At the DFT-LDA level, KAlZr2O6 (space group P4/mmm) (constrained to the KScZr2O6 lattice) (remark: doubtful: the gap is so narrow that the bands may be crossed or inverted) shows a computed band gap E_g of 0.02 eV.
At the PBE0@PBE level, InGaAl2O6 (space group Cm) ((010) in-plane biaxial strain of +4.5%) shows a computed band gap E_g of 4.57 eV.
At the GGA-PBE level, BeAl2CSi (space group P3m1) (at p = 3 GPa) shows a computed band gap E_g of 0.00 eV.
At the GGA-PBEsol level, Al2B3N5 (space group R3m) (+3% strain applied along the [0001] axis) shows a computed band gap E_g of 2.26 eV.
At the r2SCAN+D3(BJ) level, Ru3Pd2Ge2Si3 (space group Cmmm) (at p = 3 GPa) shows a computed band gap E_g of 0.00 eV.
According to HSE06@PBE, an atomically thin sheet of MoS3 has a computed band gap E_g of 1.16 eV.
At the HSE level, zinc-blende CdTe (space group F-43m) (+0.5% uniaxial strain along [111]) shows a computed band gap E_g of 1.39 eV. Experimentally, unstrained CdTe (F-43m) has a band gap of 1.44 eV.
According to WC, Zr8Mo4CN3 (space group P-3m1) (at p = 16 GPa) has a computed band gap E_g of 0.00 eV.